DFT results

r²SCAN run on rhombohedral ordered In0.25Ga0.75As0.25Sb0.75 (space group R3m, no. 160), -4.5% biaxial strain parallel to (0001) (remark: without LO-TO splitting) finished: highest Γ-point phonon frequency = 258 cm-1
PET-OMat-S (machine-learned potential) run on Sr2MnO2Cl2 (space group I4/mmm), +0.8% uniaxial strain along [001] (remark: without LO-TO splitting) finished: highest Γ-point phonon frequency = 502 cm-1
r2SCAN+D3(BJ) run on triclinic HHgCl3 (space group P-1, no. 2) (remark: without LO-TO splitting) finished: highest Γ-point phonon frequency = 2703 cm-1
GGA-PBEsol run on rhombohedral ordered Cd0.6Zn0.4Se0.4Te0.6 (space group R3m, no. 160), +1.5% biaxial strain parallel to (0001) (remark: without LO-TO splitting) finished: highest Γ-point phonon frequency = 215 cm-1
GGA-PBEsol run on hexagonal CsScS2 (space group P63/mmc, no. 194), -4.5% uniaxial deformation along [1-100] (remark: without LO-TO splitting) finished: highest Γ-point phonon frequency = 370 cm-1
GGA-PBEsol run on tetragonal HfZr4Ga (space group P4/mmm, no. 123) (remark: without LO-TO splitting) finished: highest Γ-point phonon frequency = 200 cm-1
rVV10 run on monoclinic SnGe5P6 (space group Cm, no. 8), at 3 gigapascals (remark: without LO-TO splitting) finished: highest Γ-point phonon frequency = 362 cm-1
GGA-PBEsol run on rhombohedral Nb2AuC (space group R-3m, no. 166) (remark: without LO-TO splitting) finished: highest Γ-point phonon frequency = 666 cm-1
GGA-PBEsol run on rhombohedral tribarium dinitride (space group R-3c, no. 167) (remark: without LO-TO splitting) finished: highest Γ-point phonon frequency = 348 cm-1
MACE-MPA-0 (machine-learned potential) run on rhombohedral ordered GeS0.25Se0.25Te0.5 (space group R3m, no. 160) (remark: without LO-TO splitting) finished: highest Γ-point phonon frequency = 221 cm-1
LDA+SOC run on zinc-blende indium monophosphide (space group F-43m, no. 216), +2% (110) biaxial strain, out-of-plane dimension fixed (remark: without LO-TO splitting) finished: highest Γ-point phonon frequency = 290 cm-1; vs lab value: InP (F-43m): highest zone-centre phonon = 304 cm⁻¹ (at room temperature, by Raman scattering, on a single crystal)
GGA-PBEsol run on Ba2AlNbO6 (space group Fm-3m), +1.2% uniaxial strain along [111] (remark: without LO-TO splitting) finished: highest Γ-point phonon frequency = 752 cm-1
HSE06+D3 run on monoclinic TeCl3 (space group Cm, no. 8), at 2 gigapascals (remark: without LO-TO splitting) finished: highest Γ-point phonon frequency = 341 cm-1
r2SCAN+D3(BJ)-ATM run on SrGeSeO6 (space group P312) (remark: without LO-TO splitting) finished: highest Γ-point phonon frequency = 742 cm-1
MACE-MPA-0 (machine-learned potential) run on Ba3OS2 (space group P-3m1), +1.6% uniaxial strain along [1-100] (remark: without LO-TO splitting) finished: highest Γ-point phonon frequency = 296 cm-1
r²SCAN run on cubic Pd3In (space group Pm-3m, no. 221), +0.75% biaxial strain parallel to (111) (remark: without LO-TO splitting) finished: highest Γ-point phonon frequency = 193 cm-1
r²SCAN run on tetragonal Ga2SbTe4 (space group I4/m, no. 87) (remark: without LO-TO splitting) finished: highest Γ-point phonon frequency = 225 cm-1
optPBE-vdW run on tetragonal AgIr7 (space group P4/mmm, no. 123) (remark: without LO-TO splitting) finished: highest Γ-point phonon frequency = 193 cm-1
GGA-PBEsol run on tetragonal TiNiIrSn (space group I-4m2, no. 119) (remark: doubtful: differences from other cells or methods may come from unequal k-meshes, smearings or other settings; without LO-TO splitting) finished: highest Γ-point phonon frequency = 256 cm-1
HSE run on rhombohedral Sr2ScNbO6 (space group R-3, no. 148) (remark: without LO-TO splitting) finished: highest Γ-point phonon frequency = 836 cm-1
r²SCAN run on orthorhombic AgCuO2 (space group Pmmm, no. 47) (remark: without LO-TO splitting) finished: highest Γ-point phonon frequency = 569 cm-1
MACE-MPA-0 (machine-learned potential) run on monoclinic ordered InGaS2.5Se0.5 (space group C2, no. 5), -1.5% uniaxial deformation along [100] (remark: without LO-TO splitting) finished: highest Γ-point phonon frequency = 320 cm-1
EAM (force field) run on tetragonal FeNi5 (space group P4/mmm, no. 123) (remark: without LO-TO splitting) finished: highest Γ-point phonon frequency = 315 cm-1
r²SCAN run on MgCd3Te4 (space group P3m1) (remark: without LO-TO splitting) finished: highest Γ-point phonon frequency = 258 cm-1
GGA-PBEsol run on orthorhombic Ga5AlN6 (space group Cmmm, no. 65) (remark: without LO-TO splitting) finished: highest Γ-point phonon frequency = 626 cm-1
r²SCAN run on tetragonal Si2C3 (space group I-4m2, no. 119), at 2.5 gigapascals (remark: without LO-TO splitting) finished: highest Γ-point phonon frequency = 1040 cm-1
MACE-MPA-0 (machine-learned potential) run on tetragonal MgRh2Si (space group P4/mmm, no. 123) (remark: without LO-TO splitting) finished: highest Γ-point phonon frequency = 358 cm-1
GGA-PBEsol run on cubic CaSiO3 perovskite (space group Pm-3m) (remark: without LO-TO splitting) finished: highest Γ-point phonon frequency = 735 cm-1
GGA-PBEsol run on rhombohedral MgB2GeO6 (space group R-3, no. 148), +4.5% (11-20) biaxial strain, out-of-plane dimension fixed (remark: without LO-TO splitting) finished: highest Γ-point phonon frequency = 1194 cm-1
GGA-PBEsol run on orthorhombic barium carbonate (space group Ama2, no. 40) (remark: without LO-TO splitting) finished: highest Γ-point phonon frequency = 1511 cm-1; vs lab value: BaCO3 (Pnma): highest zone-centre phonon = 1520 cm⁻¹ (unpolarised Raman)
PET-OMat-S (machine-learned potential) run on NiLi7 (space group Fm-3m) (remark: without LO-TO splitting) finished: highest Γ-point phonon frequency = 471 cm-1
SevenNet-0 (machine-learned potential) run on Fe2BiSbO8 (space group Immm), +0.8% uniaxial strain along [100] (remark: without LO-TO splitting) finished: highest Γ-point phonon frequency = 646 cm-1